First-principles data

crystal, symmetry, case, theory, remark, result, experiment
NaLi2Sb, Fm-3m, -, HSE, -, calculated direct band gap 2.463 eV, -
BaMgIn₃, I4mm, -, GGA-PBEsol, -, DOS within ~0.2 eV of EF 0.358 states/eV per atom; Hill-averaged shear modulus GH 18.98 GPa; E_VRH 48.76 GPa; second-order elastic constant C11 55.59 GPa; second-order elastic constant C12 20.67 GPa; second-order elastic constant C13 31.73 GPa, -
LuPd2Ge2, I4/mmm, -, GGA-PBEsol, -, e-ph resistivity at 300 K (I ∥ ab) 39.23 μΩ-cm; ρph(300 K) along c 15.23 μΩ-cm; electron-phonon mass enhancement parameter λ 0.644; electronic mean free path at T = 300 K 4.794 nm, -
AsPO₂F₆, P1̄, -, HSE06+D3(BJ), -, average electron effective mass 1.04 m_0, -
CdPb₂Se₃, P3̄m1, -, GGA-PBEsol, -, calculated bandgap 0.3 eV, -
Ti₂NbGa, Fm3̄m, -, r²SCAN, -, electron-phonon resistivity at 300 K 25 μΩ-cm, -
Hf2MoN, Immm, -, r2SCAN+SOC, -, formation enthalpy -0.7 eV per atom, -
SrTiF₆, R3̄m, -, PBEsol+U, -, mean atomic volume 13 A^3/atom, -
Ta2CrIr, P4/mmm, -1.2% biaxial strain in the (001) plane, PET-OMAD-S (machine-learned potential), -, softest optical mode frequency at q = 0 (negative if unstable) 106.2 cm^-1, -
SrTiF₅, C2/c, -, PBEsol+SOC, -, largest atomic spin magnetic moment 0.892 Bohr magnetons; largest absolute orbital contribution to an atom's magnetic moment 0.035 Bohr magnetons, -
LaBN₂, R3̄m, "biaxial ε∥ = -2.25%, (101̄0) plane", vdW-DF-C09, -, calculated direct band gap 3.129 eV, -
Cs₅AuO₂Se, P4/mmm, using the Cs₅AuO₂Te cell parameters, HSE, -, calculated bandgap 2.2 eV, -
MgCd₃SeTe₃, Pmm2, uniaxial [010] strain of +2%, r²SCAN, -, E(ε) − E(0) 1.663 meV per atom; σ_uniaxial (tensile > 0) 0.804 GPa, -
Ag₃NbS₃Se, R3m, -, HSE, -, formation enthalpy -0.6 eV per atom, -
V5Ga, Cmmm, on the lattice of V5Si, GGA-PBEsol, -, softest optical mode frequency at q = 0 (negative if unstable) 143.2 cm^-1, -
ZrO₂, P4₂/nmc, uniaxial [001] strain of +1%, r²SCAN, without LO-TO splitting, ω_max(Γ) 644 cm^-1, "unstrained ZrO2 (tetragonal, P42/nmc): highest zone-centre phonon = 648 cm⁻¹ (powder, Raman spectroscopy)"
BaIn₄Ge₂Si, P4/mmm, -, GGA-PBEsol, -, calculated bandgap 0.0 eV, -
TlInCl₂F₄, C2/m, -, CAM-B3LYP, -, calculated direct band gap 5.505 eV, -
Mg3BN3, P4/mmm, -1.6% biaxial strain in the (001) plane, r²SCAN, -, cell parameter a 3.028 angstrom; lattice parameter c 7.894 angstrom; mass density 2.885 g cm⁻³; mean NN distance 1.748 angstrom; minimum distance from Mg to its nearest neighbors 2.027 angstrom; longest Mg–X distance (X = first-shell neighbor) 2.218 angstrom, "Mg3BN3 (tetragonal, high-pressure phase): density = 2.8 g/cm³ (calculated from lattice parameters)"
HfNbCGa, P6₃mc, -, LDA, -, formation enthalpy -0.7 eV per atom, -
Cd₂AuAg, Fm3̄m, -, LDA+SOC, -, mean atomic volume 18 A^3/atom, volume = 18.35 Å³/atom (diffraction)
KSrSb, F4̄3m, -, TASK, -, calculated direct band gap 2.772 eV, -
L10 CoPt, P4/mmm, -, r2SCAN+SOC, -, magnetic moment 1.2 μB per atom, net moment = 1.2 μB/atom
zinc-blende CdSe, -, uniaxial [110] strain of +1.5%, GLLB-SC, -, calculated bandgap 1.3 eV, "unstrained CdSe (sphalerite, F-43m): band gap = 1.7 eV (300 K, direct)"